Calculated properties

rigid-ion Morse (force field) predicts that rhombohedral BaTiO3 in R3m (+3% biaxial strain in the (0001) plane) (remark: doubtful) has a volume of 13.4 Å³/atom. Experiment gives unstrained BaTiO3 (R3m) a volume of 12.84 Å³/atom (diffraction).
PET-OMAD-S (machine-learned potential) predicts that Zn4SSeTe2 in P3m1 has a volume of 24.3 Å³/atom.